Simulation summary

## InGaAs2 (space group Cm)
DFT (PBE) results
remark: doubtful: it includes the strain energy of another functional's geometry
formation energy: -0.25 eV per atom

## anatase TiO2 (space group I41/amd), +1.5% shear strain between [100] and [001]
DFT (PBEsol) results
mean distance to the nearest neighbour: 1.929 Å
shortest distance from Ti to its first shell of neighbours: 1.928 Å
longest distance from Ti to its first shell of neighbours: 1.985 Å

## Cs₄PF (space group Pmn2₁)
DFT (PBEsol) results
volume: 43.9 Å³ per atom

## CdTiO2S (space group P4/mmm)
optB86b-vdW results
density of states within about 0.2 eV of the Fermi level: 0.140 states/eV per atom

## aluminum vanadium nitride (Al₃V₃N₈) (space group P6̄)
AM05 results
remark: doubtful
density of states within about 0.4 eV of the Fermi level: 0.164 states/eV per atom

## Ti-W compound TiW₆ (space group Fmmm), under biaxial strain of +2.4% in the (001) plane, other dimensions fixed
DFT (PBEsol) results
density of states within about 0.2 eV of the Fermi level: 0.613 states/eV per atom
energy relative to the unstrained cell: 34.42 meV/atom
mean in-plane stress, positive in tension: 14.03 GPa

## KLi6BiO6 (space group R-3m)
PET-OMAD-S+D3(BJ) (machine-learned potential) results
volume: 10.2 Å³ per atom
experiment: volume 10.65 Å³/atom (293 K, diffraction)

## InBN₂ (space group R3)
DFT (LDA) results
formation energy: -0.52 eV per atom

## GeBi2Se2Te2 (space group Pmm2)
hybrid DFT (HSE06) results
remark: doubtful: the step to a band edge, which was taken from another method's bands, may not hold here
calculated band gap: 0.54 eV

## diamond cubic Si (space group Fd3̄m)
DFT (LDA) results
bulk modulus: 97 GPa
experiment: bulk modulus 98 GPa (diamond)

## zinc-blende MgS, [111] axis strained by +1.5%, remaining dimensions unchanged
GW (G₀W₀@LDA) results
calculated smallest direct gap: 4.942 eV

## yttrium scandium aluminum nitride (Y₂ScAlN₄) (space group R3̄m), +0.5% (101̄0) biaxial strain
DFT (LDA) results
energy relative to the unstrained cell: 0.714 meV/atom
mean in-plane stress, positive in tension: 1.941 GPa